ReF6 (rhenium hexafluoride) in R-3, under 1 GPa | r2SCAN+D3(BJ) | net magnetization: 0.1 μB per atom
TiNi2Sb in Fm-3m, lattice parameters set to ZrNi2Sb values | LDA (VWN) | net magnetization: 0.0 μB per atom
CrHfF6 in I4/mmm, AFM, alternating (110) planes | SCAN+rVV10 | net magnetization: 0.0 μB per atom
CuAu-I-type PtMn, (100)-plane biaxial strain: +3% | AM05 | net magnetization: 0.0 μB per atom
CoNi in Pm-3m | MS1 | net magnetization: 1.3 μB per atom; vs expt.: CoNi (alloy, Fm-3m): saturation moment per atom = 1.235 μB (magnetic induction)
AcRuCoO6 in P312, -1% biaxial strain in the (10-10) plane | PBEsol | net magnetization: 0.2 μB per atom
NaSmSe2 in R-3m | mBEEF | net magnetization: 1.3 μB per atom
W2Mn3Au in P6_3/mmc | AM05 | net magnetization: 0.2 μB per atom